| Crystal | Symmetry | Case | Functional | Remark | Result | measured |
|---|---|---|---|---|---|---|
| La2AsTe | #12 | - | GGA-PBEsol | - | density of states within about 0.4 eV of the Fermi energy 0.442 states/eV per atom | - |
| GaAl3InCuS8 | #160 | - | SevenNet-0 (machine-learned potential) | - | frequency of the lowest Γ-point optical mode (negative values denote imaginary frequencies) 74.81 1/cm | - |
| InPt2Zn | #25 | - | HISS | without LO-TO splitting | highest Γ-point phonon frequency 195 1/cm | - |
| monoclinic arsenic selenide | #14 | - | r2SCAN+D3(BJ) | - | length of lattice vector a 4.340 angstrom; lattice parameter b 9.996 angstrom; cell parameter along the c axis 12.78 angstrom; crystal density 4.908 g/cm^3; ⟨d_NN⟩ 2.406 angstrom; β (conventional cell) 109.3 ° | a = 4.284 Å (X-ray diffraction, on the paper's own axes), density = 4.85 g/cm³ (monoclinic, single crystal, 293 K) |
| CuPdLa2Ge2 | #187 | at 1.5 GPa | r2SCAN+SOC | - | cell volume per atom 22 Å³ per atom | - |
| MgCuIr2 | #35 | - | HSE06 | - | density of states within about 0.4 eV of the Fermi energy 0.513 states/eV per atom | - |
| cubic zirconium mononitride | - | +2.25% shear strain between [001] and [110] | optPBE-vdW | - | density of states within about 0.2 eV of the Fermi energy 0.343 states/eV per atom; avg. Fermi velocity v_F 9.790 10⁵ m/s; E_strain 1.869 meV per atom; shear stress 2.342 GPa | - |
| ZnS (zinc sulphide) | #160 | +3% biaxial strain in the (0001) plane | PET-OMAD-S (machine-learned potential) | - | E_strain 15.89 meV per atom; direction-averaged in-plane stress σ_ip (positive for tension) 4.270 GPa | - |
| Co3Ti2 | #139 | on the lattice of Fe2Co3 | MS1 | - | calculated band-gap energy 0.0 eV | - |
| Hg2AsI2 | P-1 | - | r2SCAN+D3(BJ) | - | calculated band-gap energy 1.8 eV | - |
| Mg2Zn2STe3 | Pmm2 | on the lattice of Mg2Cd2STe3 | HSE06 | without LO-TO splitting | highest Γ-point phonon frequency 294 1/cm | - |
| Zn4RhSc | #216 | - | GGA-PBEsol | - | C44 83.34 GPa; polycrystalline Poisson's ratio ν (Hill average) 0.241; longitudinal wave speed c_L in a polycrystal 5.574 km s⁻¹; transverse elastic wave velocity in the polycrystal 3.256 km s⁻¹; θ_D from elastic constants 445.0 K | - |
| La2SeF2Cl2 | #166 | +2.4% uniaxial strain along [1-100] | rVV10 | - | E_strain 3.539 meV per atom; axial stress under uniaxial loading (tensile positive) 2.030 GPa | - |
| AgLaSi2 | #63 | - | r²SCAN | - | calculated band-gap energy 0.0 eV | - |
| CoC2N2S2 | #12 | - | r2SCAN+rVV10+SOC | - | calculated band-gap energy 0.8 eV | band gap = 3.2 eV (powder, diffuse reflectance) |
| BSb | F-43m | - | LDA | - | calculated band-gap energy 0.7 eV | - |
| Ba2CsO6At | #148 | - | r²SCAN | - | cell volume per atom 20 Å³ per atom | - |
| Rh9Ta2Zr | #164 | -2% uniaxial strain along [11-20] | PET-OMat-S (machine-learned potential) | - | E_strain 7.318 meV per atom; axial stress under uniaxial loading (tensile positive) -8.079 GPa | - |
| Mo2Ta2S7Se | #156 | - | r²SCAN | doubtful: it includes the strain energy of another functional's geometry | formation enthalpy -0.9 eV atom⁻¹ | - |
| La2SnGe | Pm | - | GGA-PBEsol | - | density of states within about 0.4 eV of the Fermi energy 0.792 states/eV per atom; frequency of the highest optical mode at Γ in the computed cell 163.5 1/cm; E_mix (ref. LaSn and LaGe, both Cmcm) 22.32 meV per atom | - |
| Ag3Ru3MoTa | #187 | - | HSE06 | doubtful: it includes the strain energy of another functional's geometry | formation enthalpy 0.4 eV atom⁻¹ | - |
| MnTeF | #156 | on the lattice of MnSeF | r2SCAN+rVV10 | without LO-TO splitting | highest Γ-point phonon frequency 293 1/cm | - |
| Rb5ClI4 | #71 | - | r²SCAN | - | formation enthalpy -1.9 eV atom⁻¹ | - |
| Au2LaCaAs2 | #164 | - | HSE06 | without LO-TO splitting | highest Γ-point phonon frequency 192 1/cm | - |
| HfV2Rh9 | P-3m1 | -0.8% biaxial strain in the (0001) plane | MACE-MPA-0 (machine-learned potential) | without LO-TO splitting | highest Γ-point phonon frequency 242 1/cm | - |
| Al3PdAg2Zr3 | #189 | - | BLYP | - | formation enthalpy -0.4 eV atom⁻¹ | - |
| Cs2H2FBr3 | Fmm2 | on the lattice of Cs2H2FCl3 | HSE06 | - | calculated direct gap E_g,dir 5.291 eV | - |
| Sn5S2Se2Te | #160 | -2.4% biaxial strain in the (10-10) plane | r²SCAN | doubtful: differences from other cells or methods may come from unequal k-meshes, smearings or other settings; without LO-TO splitting | highest Γ-point phonon frequency 214 1/cm | - |
| BaPtO3 (barium platinate) | #63 | - | r²SCAN | - | formation enthalpy -1.6 eV atom⁻¹ | - |
| Al2PNbO8 | #65 | - | r²SCAN | - | directionally averaged hole effective mass (harmonic mean) 1.866 mₑ | - |
| Au4Zn3Ca | #123 | - | LDA | doubtful: it includes the strain energy of another functional's geometry | formation enthalpy -0.3 eV atom⁻¹ | - |
| PdNO2Br6 | #65 | at 1.5 GPa | r2SCAN+D3(BJ) | - | cell volume per atom 24 Å³ per atom | - |